Calculated properties

CuMnO3 (Imm2); DFT-r2SCAN; net moment: 0.40 μB/atom
ordered Se4I0.5Br0.5 (P1); r2SCAN+D4; energy of formation: 0.00 eV/atom
Sc2Zr5O13 (P1); DFT-PBE; net moment: 0.00 μB/atom
NiMnCr2O6 (R3); DFT-PBE; energy of formation: -1.64 eV/atom
Cl2·H2O (P21); r2SCAN+D4; calculated least direct gap: 3.03 eV
Li4PbO4 (Cmcm); DFT-r2SCAN; volume: 10.9 Å³/atom; vs experimental value: volume 10.99 Å³/atom (diffraction)
EuIrGa2 (Cmcm); DFT-r2SCAN; shear modulus: 29 GPa; Young's modulus: 77 GPa
SiH2F2 (P41212); r2SCAN+D4; energy of formation: -1.68 eV/atom